## MnBaO3 (space group #186), on the r2SCAN+U structure
r²SCAN+U with independent particles and HSE06's gap, at 589 nm results
optical refractive index: 2.24
Δn: 0.276

## halite (NaCl)
HSEsol results
volume: 21.8 A^3/atom
experiment: volume = 21.99 Å³/atom (293 K, diffraction)

## Re2Al (space group I4/mmm)
BLYP results
ΔEf: -0.26 eV atom⁻¹

## alpha-ZnLiPO4
r²SCAN+D3 results
remark: of the electrons alone, at long wavelengths
optical refractive index: 1.61
Δn: 0.0116